DFT results

formula; symmetry; case; theory; computed smallest direct gap [eV]; experiment
ordered Hf0.5Zr0.5S2; #164; -; GW (G₀W₀@PBE); 2.401; -
ordered Sc0.5In0.5N; #166; +3% (11-20) biaxial strain, out-of-plane dimension fixed; HSE06+SOC; 3.105; -
ZnSn2O3; #12; under biaxial strain of +3% in the (001) plane; HSE06@PBE; 2.470; -
PtHfS4; -; two-dimensional structure, +1.5% equibiaxial in-plane strain; WC; 1.138; -
CuPt-ordered GaP0.5As0.5; #160; under biaxial strain of -1% in the (0001) plane; LDA (VWN); 0.900; GaP0.5As0.5 (alloy, F-43m): smallest direct gap = 2.04 eV (polycrystal, 1e+17 carriers per cm³, 300 K, electroreflectance)
ordered Ga0.75Al0.25Sb0.25As0.75; #6; -; MS2; 0.695; -
ordered In1.5Al0.5O3; #146; uniaxially strained by -2.4% along [0001]; GW (G₀W₀@PBE); 3.044; -
KLaZr2O6; P4/mmm; at 5 GPa; DFT (PBE); 3.280; -
InGaAl4N6; P3m1; -; HSE06@PBE; 2.616; -
NbBiLi2O6; #148; -; DFT (PBEsol); 1.742; -
BAsO4; #82; in the unit cell of BPO4; GW (G₀W₀@PBE); 7.412; -
AlNbO4; P-4m2; -; DFT (PBEsol); 2.288; -
FeCrO3; #155; -; DFT (PBE); 0.452; FeCrO3 (alloy, R-3c): band gap = 1.67 eV (diffuse reflectance at room temperature)
YVO4; Cmmm; at 7.5 GPa; PBE0; 2.957; YVO4 (I41/amd) at ambient pressure: band gap = 3.8 eV
ordered Si0.25Ge0.75O2; #5; uniaxially strained by -2% along [010]; DFT (PBEsol); 3.753; -
Si2AsP; -; sheet, -2% biaxial strain in its plane; HSE06@PBE; 2.603; -
ordered Mg0.5Zn0.5WO4; #3; ε = +2.4% along [001], all other strain components zero; DFT (PBE); 3.153; -
cubic perovskite CdCsF3; #221; -; TPSS; 4.816; -
MgGeN2; #160; under biaxial strain of +0.75% in the (0001) plane; DFT (r2SCAN); 0.534; MgGeN2 (Pna21): band gap = 4.28 eV (film, optical transmittance)
Al2InP3; #156; uniaxially strained by -1% along [1-100]; GW (G₀W₀@PBE); 2.392; -
Ta2O5; #59; under biaxial strain of +3% in the (100) plane; HSE06@PBE; 4.942; unstrained Ta2O5 (Amm2): band gap = 4.0 eV (powder, diffuse reflectance)
2H-AlCuO2; P63/mmc; at 3 GPa; hybrid DFT (HSE06); 3.980; -
PbAg2O2; #15; uniaxially strained by -3% along [100]; HSE06@PBE; 2.804; -
Ga3AlO6; R3; +1.6% biaxial strain in the (0001) plane, other dimensions held; HSE06@PBE; 4.877; Al0.5Ga1.5O3 (alloy, monoclinic beta, C2/m): band gap = 5.15 eV (film, XPS energy loss onset)
In2GaAlO6; Cm; -; DFT (r2SCAN); 2.164; -
Al2Ga3InN6; #8; under biaxial strain of +2% in the (001) plane; B3LYP+D3(BJ); 3.203; -
AlTlH4; #140; -; hybrid DFT (HSE06); 0.643; -
AlBN2; #187; -; rVV10; 2.328; -
AlH2F; #123; -; DFT (PBE); 3.869; -
AgLiGeO3; #25; uniaxially strained by -1% along [001]; vdW-DF-cx; 1.061; -
PbGe3Se4; #8; -; hybrid DFT (HSE06); 0.563; -
ordered GaSe0.75S0.25; #6; -; PBE+D3(BJ); 0.946; -